Computed values

Within SevenNet-0 (machine-learned potential), ordered Hf₀.₂₅Zr₀.₇₅S₂ in Amm2, no. 38 is found to have a V/N of 20.7 Å³/atom.

Within DFT (PBEsol), ordered ZnS₀.₅Se₀.₅ in P-4m2, no. 115 is found to have a theoretical bandgap of 1.55 eV.

Within DFT (PBEsol), indium gallium arsenide (In₅GaAs₆) in P31m, no. 157 is found to have a bulk modulus B of 57 GPa.

copper in Fm-3m, no. 225 (+0.8% biaxial strain parallel to (001)) was studied in GFN1-xTB (tight binding), where its strain energy per atom equals 0.112 meV/atom and its mean in-plane stress (negative in compression) equals 0.243 GPa.

Within DFT (PBEsol), lead oxide (Pb₆O) in P-31c, no. 163 (-3% biaxial strain parallel to (0001)) is found to have a lattice parameter a of 5.885 angstrom, a c of 12.11 angstrom, a density of 11.52 g/cc, a mean nearest-neighbour distance of 2.523 angstrom, a minimum first-shell distance around O of 2.523 angstrom and a distance from oxygen to the furthest atom in its first coordination sphere of 2.523 angstrom.

ordered Ga₀.₅Al₀.₅As in P3m1, no. 156 was studied in PBEsol+D3(BJ), where its energy difference ΔE with respect to the Pmc21 phase equals -2.09 meV/atom.

As measured, Au2Pb (Fd-3m) has a volume of 20.75 Å³/atom (diffraction). Within DFT-LDA, hunchunite (Au₂Pb) is found to have a V/N of 20.6 Å³/atom.

MgSiSb₂O₈ in Amm2, no. 38 was studied in TPSS (remark: doubtful: it includes the strain energy of another functional's geometry), where its heat of formation equals -1.61 eV/atom.

In the lab, unstrained Ba2MnMoO6 (Fm-3m) shows an ordered moment of 3.87 μB (for Mn, 1.5 K, neutron powder diffraction). barium manganese molybdenum oxide (Ba₂MnMoO₆) in Fm-3m, no. 225 (+3% biaxial strain parallel to (001)) was studied in RPBE, where its highest spin moment of any atom equals 3.903 Bohr magnetons.

Within DFT (PBE), lead manganese mercury oxide (Pb₂MnHgO₄) in P4/mmm, no. 123 is found to have a lattice parameter a of 3.762 angstrom, a c of 10.30 angstrom, a density of 8.358 g/cc and a mean nearest-neighbour distance of 2.255 angstrom.

A sheet of germanium(II) sulfide was studied in HSE06@PBE, where its theoretical Eg^dir equals 2.643 eV.

A sheet of ZrSSe was studied in DFT (PBEsol) (remark: doubtful), where its VBM depth below vacuum equals 5.74 eV.

Within DFT (PBEsol), TiRuIrAl in P4mm (at 9 GPa) (remark: without LO-TO splitting) is found to have a top zone-centre optical mode of 429 cm⁻¹.

strontium lead niobium oxide (SrPbNb₂O₆) in P4/mmm, no. 123 (uniaxial [001] strain of -2%) was studied in PET-MAD-S 1.6 (machine-learned potential), where its strain energy per atom equals 5.428 meV/atom and its uniaxial normal stress (compression negative) equals -6.824 GPa.

ordered Mg₀.₅Zn₀.₅O in P3m1, no. 156 (under biaxial strain of -3% in the (10-10) plane, other dimensions fixed) was studied in r2SCAN meta-GGA, where its mean nearest-neighbour distance equals 2.058 angstrom, its minimum first-shell distance around Zn equals 2.079 angstrom and its distance from zinc to the furthest atom in its first coordination sphere equals 2.121 angstrom.

Measurements on InGaZnO4 (R-3m) find a density of 6.1 g/cm³ (single crystal, epitaxial film, X-ray reflectivity). Within DFT (PBEsol), indium gallium zinc oxide in R3m, no. 160 (+1.2% biaxial strain parallel to (0001)) is found to have a lattice parameter a of 3.357 angstrom, a c of 25.50 angstrom, a density of 6.283 g/cc, a mean nearest-neighbour distance of 1.990 angstrom, a minimum first-shell distance around Zn of 1.974 angstrom and a distance from zinc to the furthest atom in its first coordination sphere of 2.008 angstrom.